We ran G0W0 with spin-orbit coupling on monazite-type BiPO4 (P21/c) and found that its calculated E_gap is 5.33 eV. Experimentally, it has an optical gap of 3.8 eV (from a Tauc plot for an indirect gap, at an unstated temperature, by diffuse reflectance, on a powder).
We ran VASP (PBE) on {Y7Ca5}[Mg5Hf3](Si7Al5)O48:Ce and found that its emission energy is 2.338 eV and its vibrational broadening at room temperature is 238 meV.
When La4Ni2CdSn (I4/mcm, no. 140) is calculated with r²SCAN, the D_calc is 6.74 g/cm3 and the atomisation energy per atom is 4.16 eV atom⁻¹.
When the Σ5(210) grain boundary in silver with co-segregated boron and beryllium is calculated with VASP (PBEsol), the grain boundary energy (GBE) is 0.062 J/m², the work of separation (WoS) is 2.11 J/m² and the grain boundary excess length is 0.655 angstrom.
When Sr2ZnF6 (C2/c) is calculated with a hybrid's calculation of manganese's light (HSE06 ΔSCF on r2SCAN+U's structure, scaled to measurement), the E_em(Mn²⁺) is 2.17 eV.
When 200 nm grain size Al–0.3% Ca with Σ5(310) CSL boundaries is calculated with PBE, the segregation energy E_seg is -1.51 eV.
When BaPtGa (P213, no. 198) is calculated with r2SCAN+rVV10, the formation energy from the elements is -0.89 eV atom⁻¹.
When Et3SnNMe2 at 120 °C is calculated with B3LYP-D3(BJ), the energy at the saddle point on the oxide surface is -0.62 eV and the ΔE_rxn on oxide is -0.79 eV.
We ran HSE06 on K3Na2AlO4 (P1, no. 1) and found that its calculated E_gap is 4.03 eV.
When Mo Σ5(210) with B is calculated with VASP (PBEsol), the grain boundary energy (GBE) is -0.922 J/m², the segregation energy of the most weakly bound solute is -3.91 eV and the grain boundary excess length is 0.447 angstrom.
When La3SnS (Pm-3m, no. 221) is calculated with r2SCAN+rVV10, the D_calc is 5.82 g/cm3, the formation energy with respect to competing phases is 268 meV atom⁻¹, the atomisation energy per atom is 5.02 eV atom⁻¹ and the density of states at the Fermi energy is 0.89 per eV per atom.
We ran a learned potential, harmonic, on a structure that the potential relaxed and DFT didn't on TlCaI3 (Pnma) and found that its frequency of the softest zone-centre optic mode with a machine-learning interatomic potential (negative when imaginary) is 14 1/cm, its MLIP highest zone-center phonon frequency without the non-analytical correction is 225 1/cm, its lowest vibrational wavenumber among modes that double the unit cell (machine-learned force field, negative when imaginary) is 10 1/cm, its wavenumber of the largest imaginary mode from a machine-learned force field (written as negative, 0 if absent) is 0 1/cm, its highest phonon wavenumber calculated with a machine-learning force field is 228 1/cm and its ⟨ω_ph⟩ (ML potential) is 81 1/cm.
When hexagonal CoNiP (P-62m, no. 189) is calculated with r²SCAN, the formation energy from the elements is -0.51 eV atom⁻¹.
When Pb5O4I2 (C2/m) is calculated with DD-r2SCANH with spin-orbit coupling, the calculated E_gap is 2.66 eV.
When NbPSe (Immm, no. 71) is calculated with r²SCAN, the D_calc is 6.38 g/cm3, the formation energy with respect to competing phases is 57 meV atom⁻¹, the atomisation energy per atom is 4.95 eV atom⁻¹ and the density of states at the Fermi energy is 0.35 per eV per atom.
When RbLi2Bi (Pmmn, no. 59) is calculated with HSE06+D3, the formation energy from the elements is -0.60 eV atom⁻¹.
When γ-magnesium orthogermanate is calculated with HSE06, the calculated E_gap is 5.22 eV. Experimentally, Mg2GeO4 (spinel, Fd-3m) has an optical gap of 5.1 eV (film, spectroscopic ellipsometry).
We ran PBEsol on Tl displaced from its lattice site in GaSb at +2% strain and found that its vacancy–interstitial pair formation energy is 2.88 eV.
We ran HSE (33% exact exchange) on GaN doped to 10^15.3 cm⁻³ with magnesium, grown at 1050 °C in 10^0 bar of hydrogen with the anion chemical potential a fraction 1 of the way from the anion-poor to the anion-rich limit, and subsequently annealed at 950 °C (remark: hydrogen from H2 or its compound with the anion, whichever gives it the lower chemical potential) and found that its acceptor ionisation energy is 0.461 eV.
We ran PBE on rock-salt yttrium arsenide (Fm-3m, no. 225) and found that its D_calc is 5.51 g/cm3, its formation energy with respect to competing phases is -373 meV atom⁻¹, its atomisation energy per atom is 5.15 eV atom⁻¹ and its density of states at the Fermi energy is 0.11 per eV per atom. In experiments on it, the density is 5.59 g/cm³ (298 K) and the cohesive energy is 1043 kJ/mol (heats of formation).
We ran r2SCAN+U on Ba16Mn16O41 (C2/m) (remark: the magnetic order is undecided) and found that its maximum local moment m_max is 3.34 μ_B, its magnetization is 0.71 T and its modulus of the electron spin polarization P(E_F) is 100 %.
When LaFeH7 (R3m) is calculated with r²SCAN, the volume per atom is 7.7 Å³/atom.
We ran r2SCAN+rVV10 on La2IrSn (I4/mmm, no. 139) and found that its calculated E_gap is 0.00 eV.
We ran PBEsol on AlSb on GaSb at +0% strain, cation first, with Ge–Ge pairs and found that its absolute strain in the barrier layer is 0.747 %.